Simulation summary

| Crystal | Space group | Case | Method | Remark | Volume per atom [Å3/atom] | observed |
|---|---|---|---|---|---|---|
| Ti3PtAu2 | P4/mmm | - | HSE06 hybrid DFT | - | 16.9 | - |
| Na4Li4HfTiO8 | P-1 | - | DFT (PBEsol) | - | 11.4 | - |
| PbTi2SnO6 | Fm-3m | at a pressure of 4 GPa | r2SCAN meta-GGA | - | 11.9 | - |
| CsIBr6 | P-1 | started as P1 | r2SCAN meta-GGA | - | 40.2 | - |
| TaAlSi | P3_112 | - | PET-OMat-S (machine-learned potential) | - | 15.6 | - |
| BaNiO3 (barium nickelate) | P6_3mc | - | PET-OMat-S (machine-learned potential) | doubtful | 13.6 | volume 13.20 Å³/atom (diffraction) |
| AmOCl (americium oxychloride) | P4/nmm | [110] axis strained uniaxially by +0.75% | DFT (PBEsol) | - | 17.4 | unstrained AmOCl (P4/nmm): volume 18.08 Å³/atom (diffraction) |
| V2CrCu | P4/mmm | - | DFT (PBEsol) | - | 12.1 | - |
| Hg2Tl4SeS | P2/m | - | r2SCAN meta-GGA | - | 32.1 | - |
| Zr6N | P-31m | [11-20] axis strained uniaxially by -1% | SevenNet-0 (machine-learned potential) | - | 21.2 | - |
| NbMnRuGa | F-43m | - | r2SCAN+rVV10 | doubtful | 14.8 | - |
| CaSr4O5 | C2/m | - | r2SCAN meta-GGA | - | 16.6 | - |